EAM (force field) run on CuAuPd6 in P4/mmm, No. 123 finished: V/N = 14.7 A^3/atom
PET-OMat-S (machine-learned potential) run on rock-salt TaC in Fm-3m, -3.6% biaxial strain in the (111) plane finished: V/N = 10.7 A^3/atom; vs expt.: unstrained TaC (Fm-3m): volume 11.04 Å³/atom (diffraction)
r2SCAN+D3(BJ)-ATM run on Ru2TaZr in P4/mmm, No. 123, ε_[100] = +2.4%, uniaxial finished: V/N = 16.4 A^3/atom
HSE06+D3(BJ) run on RuO4 in C2/c, No. 15, +1.5% axial strain along [100] at fixed cross-section finished: computed E_gap = 3.52 eV
PBEsol run on Al2NiIr2CoHf2 in P-4m2, No. 115 finished: enthalpy of formation = -0.78 eV atom⁻¹
r2SCAN run on WMn2GaB4 in Pmmm finished: DOS within ~0.2 eV of E_F = 0.422 states/eV per atom, spin polarisation near the Fermi level = -41.23 %, maximum atom-resolved spin moment = 2.175 Bohr magnetons
HSE06 run on In2Bi2La2O in I4/mmm, No. 139 finished: DOS within ~0.2 eV of E_F = 0.472 states/eV per atom
mTASK run on Ta2O5 in C2/m, No. 12, ε_[100] = -1.2%, uniaxial finished: computed minimum direct energy gap = 4.507 eV; vs expt.: unstrained Ta2O5 (Amm2): band gap 4.0 eV (powder, diffuse reflectance)